DFT results

NiCo3 (P2/m, no. 10), +1.5% strain applied along the [001] axis by DFT-PBEsol → longest center-to-vertex distance in the Ni coordination polyhedron 2.479 Å, ⟨ε⊥⟩ -0.320 %
GaSb (I-4m2), at 1.5 GPa by optB88-vdW → DOS within ~0.2 eV of EF 0.410 states/eV per atom, ⟨vF⟩ 11.47 10⁵ m/s
MoReS2Te2 (P3m1, no. 156) by PBE+D3(BJ) → DOS within ~0.2 eV of EF 0.468 states/eV per atom, orientationally averaged unscreened plasma frequency 2.071 eV, Drude ħω_p (ab-plane component) 2.501 eV, intraband plasma energy for polarisation parallel to the c axis 0.590 eV, direction-averaged ρλ 30.52 10⁻¹⁶ Ω m², basal-plane resistivity scaling figure of merit (ρ0λ) 20.98 10⁻¹⁶ Ω m²
AlAg2Li (Fm-3m, no. 225) by TPSS → DOS within ~0.4 eV of EF 0.250 states/eV per atom
SrZn2Ge2 (I4/mmm) by PBEsol+D3(BJ) (remark: doubtful: it includes the strain energy of another functional's geometry) → formation energy -0.41 eV/atom
Ga2S2Se (P-3m1), at 2 GPa by PBE+D3(BJ) → cell length a 3.651 Å, unit cell dimension c 9.366 Å, ρ_calc 4.339 g cm⁻³, mean distance to the closest neighbouring atom 2.319 Å, dilatation ΔV/V -4.590 %
ordered SnS1.75Se0.25 (R3m, no. 160), +2% strain applied along the [0001] axis by PET-OMAD-S+D3(BJ) (machine-learned potential) → V/N 22.4 Å³ per atom
GaSc4YN6 (Cmmm, no. 65) by DFT-r2SCAN → hole eff. mass (directional harmonic avg.) 0.367 mₑ
Ni4Y3Ge4 (Immm, no. 71) by DFT-PBE → V/N 16.9 Å³ per atom
ZnGeBr6, 2D sheet by HSE06@PBE → electron affinity χ 5.11 eV
ordered Sc0.5Al0.5N (P4/mmm, no. 123) by DFT-PBEsol → VRH shear modulus G 177.7 GPa, Young's modulus (Voigt–Reuss–Hill average) 422.7 GPa, c11 487.3 GPa, c12 65.07 GPa, c13 133.3 GPa
In2Zn2O5 (P6_3/mmc, no. 194) by PBEsol+D3 (remark: doubtful) → hole eff. mass (directional harmonic avg.) 3.810 mₑ
Sn2InAg (C2/m, no. 12) by PET-OMAD-S (machine-learned potential) (remark: doubtful) → formation energy 0.04 eV/atom
TiAl2SrO6 (R32, no. 155) by SevenNet-0 (machine-learned potential) → lowest q = 0 optical phonon frequency ν_opt (minus sign if imaginary) -310.4 cm^-1
marcasite-type RuP2 (Pnnm) by DFT-r2SCAN → V/N 14.6 Å³ per atom [expt.: volume = 14.42 Å³/atom (diffraction)]
antiperovskite AlLa3C, (001) in-plane biaxial strain of +3% by DFT-PBE → V/N 29.4 Å³ per atom
Pb3GeTeSe3 (Cm, no. 8) by DFT-PBE → formation energy -0.42 eV/atom
NbHf2TaC4 (Pmmm, no. 47) by DFT-r2SCAN → DOS within ~0.2 eV of EF 0.388 states/eV per atom
rock-salt CsI, (111) in-plane biaxial strain of +1% by DFT-PBEsol → energy difference ΔE with respect to the unstrained lattice 0.321 meV/atom, mean in-plane normal stress in the tension-positive convention 0.096 GPa
wurtzite BN, +1.5% biaxial strain parallel to (10-10), zero out-of-plane strain by PET-OMat-S (machine-learned potential) → energy difference ΔE with respect to the unstrained lattice 7.975 meV/atom, mean in-plane normal stress in the tension-positive convention 13.83 GPa
NbGeSb (P4/nmm, no. 129), +3% strain applied along the [110] axis by DFT-PBEsol → calculated energy gap 0.00 eV
TaNbN2 (Imm2) by revTPSS → calculated min. direct gap 0.650 eV
Fe5Pt3Ni4 (Pm) by optB88-vdW → magnetic moment per atom 1.42 Bohr magnetons per atom
TiZrPb2O6 (Pmm2, no. 25), +2.4% biaxial strain parallel to (010), zero out-of-plane strain by r²SCAN+rVV10 (remark: doubtful) → effective mass of electrons 0.55 mₑ